Simulation summary

- tetragonal ordered Cd0.8Zn0.2Te [#119]: PET-OMat-S+D3(BJ) (machine-learned potential) volume 33 Å³/atom
- TaNi2Si2 [Fmmm]: WC volume 13 Å³/atom
- matlockite-type BaFBr [P4/nmm]: PET-OMAD-S (machine-learned potential) volume 25 Å³/atom [measured: volume = 25.20 Å³/atom (diffraction)]
- tetragonal Ca1 Hg2 Mg2 [#139]: r²SCAN+rVV10 volume 24 Å³/atom
- Heusler TiNi2In: TM volume 14 Å³/atom
- CoCu4In [F-43m]: GAM (remark: not the ground state; doubtful) volume 14 Å³/atom
- trigonal Cl3 K2 Rb1 [#164]: DFT-PBEsol volume 32 Å³/atom
- rhombohedral ordered Mg0.5Cd0.5S0.5Te0.5 [#160]: DFT-PBEsol volume 28 Å³/atom
- chalcopyrite copper gallium ditelluride [#122]: MACE-MPA-0+D3(BJ) (machine-learned potential) volume 27 Å³/atom
- orthorhombic Ca2 Cu1 Ga1 Rh1 [#44], at 1 GPa: PET-OMat-S (machine-learned potential) volume 21 Å³/atom
- tetragonal Al1 Li1 Se4 Si1 [#82]: HSE12 volume 24 Å³/atom
- Sb3AlAs4 [P3m1]: SCAN0 (remark: doubtful: it relaxed to a cell whose proportions differ from the given one's by over 8%) volume 33 Å³/atom